Within r2SCAN, Li3ZnAl2 (116) (I41/amd) is found to have a surface energy γ of 1.0 J/m².

SrIn2O4 (Pnma) was studied in r2SCAN, where its lattice thermal conductivity along the a axis at room temperature from the Boltzmann transport equation with r2SCAN equals 5.64 W/mK, its b-axis lattice thermal conductivity at room temperature from the Boltzmann transport equation with r2SCAN equals 10.53 W/mK, its phonon thermal conductivity along the c axis at room temperature from r2SCAN Boltzmann transport calculations equals 5.19 W/mK, its phonon mean free path at 50% cumulative lattice thermal conductivity at room temperature (BTE, r2SCAN) equals 34.5 nm, its Tr(κL)/3 of the isotopically pure material at room temperature (BTE, r2SCAN functional) equals 7.15 W/mK and its four-phonon scattering fraction for heat-carrying modes at room temperature from the Boltzmann transport equation with r2SCAN equals 4.3 %.

Within time-dependent r²SCAN, Cs2IrOCl5 (Cmcm) is found to have a TDDFT principal electron energy-loss peak position of 22.7 eV.

In3AlP4 (I-42m) was studied in HSEsol, where its calculated smallest valence-to-conduction band separation at the same k-point equals 2.05 eV, its calculated SOC-corrected band gap equals 2.01 eV, its density equals 4.34 g/cm3 and its energy above the convex hull of competing phases equals 3 meV/atom. In the lab, In3AlP4 (alloy, P63mc) shows a band gap of 2.05 eV (nanostructure, 300 K, cathodoluminescence).

Hf4C3Sb (P63/mmc) was studied in r²SCAN, from the Fermi surface, where its average Drude plasma frequency equals 4.30 eV.

Within HSE06, Mg2NbN3 (C2/c) is found to have an E_f of -1.1 eV atom⁻¹.

Within r²SCANh, FeIrO4 (I41md) is found to have an atomic volume of 10 Å³ per atom.

Within r²SCAN+rVV10, AgMg2InSe4 (Cm) is found to have a lattice thermal conductivity along the a axis at room temperature from the Boltzmann transport equation with r2SCAN of 0.82 W/mK, a b-axis lattice thermal conductivity at room temperature from the Boltzmann transport equation with r2SCAN of 1.50 W/mK, a phonon thermal conductivity along the c axis at room temperature from r2SCAN Boltzmann transport calculations of 1.02 W/mK, a phonon mean free path at 50% cumulative lattice thermal conductivity at room temperature (BTE, r2SCAN) of 6.8 nm, a Tr(κL)/3 of the isotopically pure material at room temperature (BTE, r2SCAN functional) of 1.14 W/mK and a four-phonon scattering fraction for heat-carrying modes at room temperature from the Boltzmann transport equation with r2SCAN of 30.0 %.

Bi2Ti4O11 (C2/c) was studied in r²SCANh, where its static dielectric constant ε0 equals 51. As measured, Bi2Ti4O11 (C2/c) has a static permittivity of 51 (microwave dielectric ceramic).

Within r2SCAN, beta-Ca2SiO4 (P21/c) is found to have a density of 3.34 g/cm3, an energy above the convex hull of competing phases of 15 meV/atom and an energy of cohesion of 6.19 eV atom⁻¹. As measured, it has a density of 3.27 g/cm³ (form I, monoclinic).

Rh2ZrSi (210) (Pnma) was studied in r2SCAN, where its E_vac − EF equals 4.0 eV.

Sc4TiN5 (R-3m) (spin-orbit: if heavy) was studied in anisotropic Eliashberg theory in r²SCAN, where its superconducting transition temperature from anisotropic Eliashberg theory in r2SCAN, including any correction for spin-orbit coupling equals 0.5 K.

Ni2VAl (Fm-3m) was studied in r2SCAN, where its total magnetic moment per atom equals 0.0 Bohr magnetons per atom.

GdVO4 (I41/amd) (gap: HSE06, wavelength: 220, period: 100, width: 30, height: 150) was studied in Meep, on r²SCAN+U with the gap of HSE06, where its WGP extinction ratio at λ = 220 nm equals 27.7 dB and its wire grid polariser transmission at 220 nm equals 36 %.

Within r2SCAN, NpCo2Ge2 (I4/mmm) is found to have an atomic volume of 16 Å³ per atom.

orthorhombic BaCl2 (100) (Pnma) was studied in r²SCAN+rVV10, where its surface energy γ equals 0.4 J/m².